DFT results

GGA-PBEsol run on LaPd (Cmcm) finished: crystal density = 8.304 g/cc, average nearest-neighbor distance ⟨dNN⟩ = 3.004 angstrom, unit cell dimension a = 3.923 angstrom, cell parameter along the b axis = 10.91 angstrom, lattice parameter c = 4.583 angstrom, average distance from the Pd site to its 9 nearest neighbors = 3.052 angstrom; vs experiment: a = 3.947, b = 11.036, c = 4.663 Å (Guinier powder diffraction, on the paper's own axes)
GGA-PBEsol run on Pd₂GeSi₂ (I4/mmm) finished: crystal density = 7.084 g/cc, average nearest-neighbor distance ⟨dNN⟩ = 2.489 angstrom, unit cell dimension a = 3.958 angstrom, lattice parameter c = 10.23 angstrom, average distance from the Pd site to its 4 nearest neighbors = 2.434 angstrom
GGA-PBEsol run on ZrO₂ (zirconium(IV) oxide) (P4₂/nmc) finished: crystal density = 6.151 g/cc, unit cell dimension a = 3.585 angstrom, lattice parameter c = 5.178 angstrom; vs experiment: density = 6.1 g/cm³ (tetragonal, theoretical density), a = 3.599, c = 5.159 Å (powder X-ray diffraction)
rev-vdW-DF2 run on CdZnO₂ (P4/mmm), under an applied pressure of 6 GPa finished: crystal density = 7.424 g/cc, average nearest-neighbor distance ⟨dNN⟩ = 2.098 angstrom, average distance from the Cd site to its 4 nearest neighbors = 2.483 angstrom
LDA run on spinel magnesium gallium oxide (Fd-3m), +1.5% biaxial strain parallel to (001) finished: crystal density = 5.262 g/cc, average nearest-neighbor distance ⟨dNN⟩ = 1.966 angstrom, minimum first-shell distance around Mg = 1.964 angstrom, d_max from Mg to its first coordination shell = 1.964 angstrom, strain along the (001) plane normal = -1.821 %; vs experiment: unstrained MgGa2O4 (spinel, Fd-3m): density = 5.298 g/cm³ (X-ray density)
GGA-PBE run on TiPd3Si3Ge (Pm) finished: crystal density = 7.027 g/cc, average nearest-neighbor distance ⟨dNN⟩ = 2.511 angstrom, unit cell dimension a = 5.929 angstrom, cell parameter along the b axis = 3.146 angstrom, lattice parameter c = 6.638 angstrom, β angle of the conventional unit cell = 90.60 degrees
GGA-PBEsol run on Ga4Sb3P (P-43m), -0.5% biaxial strain in the (001) plane finished: crystal density = 5.394 g/cc, average nearest-neighbor distance ⟨dNN⟩ = 2.494 angstrom, minimum first-shell distance around P = 2.420 angstrom, d_max from P to its first coordination shell = 2.420 angstrom, strain along the (001) plane normal = 0.366 %
GGA-PBE run on LiCuI₂ (P4/mmm) finished: crystal density = 5.388 g/cc, average nearest-neighbor distance ⟨dNN⟩ = 2.916 angstrom, unit cell dimension a = 4.123 angstrom, lattice parameter c = 5.878 angstrom, average distance from the I site to its 6 nearest neighbors = 2.924 angstrom
LDA run on Ga₂Al₅ (C2/m) finished: crystal density = 4.035 g/cc, average nearest-neighbor distance ⟨dNN⟩ = 2.777 angstrom, unit cell dimension a = 9.487 angstrom, cell parameter along the b axis = 2.777 angstrom, lattice parameter c = 8.639 angstrom, β angle of the conventional unit cell = 97.18 degrees
r²SCAN run on SnWO₅ (I4mm) finished: crystal density = 4.907 g/cc, average nearest-neighbor distance ⟨dNN⟩ = 1.852 angstrom, unit cell dimension a = 5.281 angstrom, lattice parameter c = 9.281 angstrom, average distance from the Sn site to its 5 nearest neighbors = 1.983 angstrom
GGA-PBE run on LiBeAs (P6₃/mmc) finished: crystal density = 3.207 g/cc, average nearest-neighbor distance ⟨dNN⟩ = 2.419 angstrom, unit cell dimension a = 3.777 angstrom, lattice parameter c = 7.619 angstrom, average distance from the As site to its 3 nearest neighbors = 2.180 angstrom; vs experiment: LiBeAs (ZrSiS type, P4/nmm): density = 3.41 g/cm³ (single crystal)
PBE+D3(BJ) run on AlPO₄ (aluminium orthophosphate) (I-42m) finished: crystal density = 2.768 g/cc, average nearest-neighbor distance ⟨dNN⟩ = 1.609 angstrom, unit cell dimension a = 5.492 angstrom, lattice parameter c = 4.851 angstrom, average distance from the O site to its 2 nearest neighbors = 1.697 angstrom; vs experiment: AlPO4 (berlinite, P3121): density = 2.64 g/cm³
GGA-PBE run on InAlO₃ (R3c) finished: crystal density = 5.977 g/cc, average nearest-neighbor distance ⟨dNN⟩ = 1.951 angstrom, unit cell dimension a = 5.199 angstrom, lattice parameter c = 13.52 angstrom, average distance from the In site to its 6 nearest neighbors = 2.214 angstrom
GGA-PBE run on WCrO₆ (Cmm2) finished: crystal density = 5.056 g/cc, average nearest-neighbor distance ⟨dNN⟩ = 1.718 angstrom, unit cell dimension a = 10.65 angstrom, cell parameter along the b axis = 10.75 angstrom, lattice parameter c = 3.807 angstrom, average distance from the Cr site to its 3 nearest neighbors = 1.636 angstrom
GGA-PBEsol run on Bi2O2S (I4/mmm) finished: crystal density = 9.185 g/cc, average nearest-neighbor distance ⟨dNN⟩ = 2.482 angstrom, unit cell dimension a = 3.823 angstrom, lattice parameter c = 11.92 angstrom, average distance from the S site to its 20 nearest neighbors = 3.457 angstrom
GGA-PBEsol run on Cu₃Si (tricopper silicide) (Fm-3m) finished: crystal density = 7.808 g/cc, average nearest-neighbor distance ⟨dNN⟩ = 2.472 angstrom, unit cell dimension a = 5.709 angstrom, average distance from the Cu site to its 8 nearest neighbors = 2.472 angstrom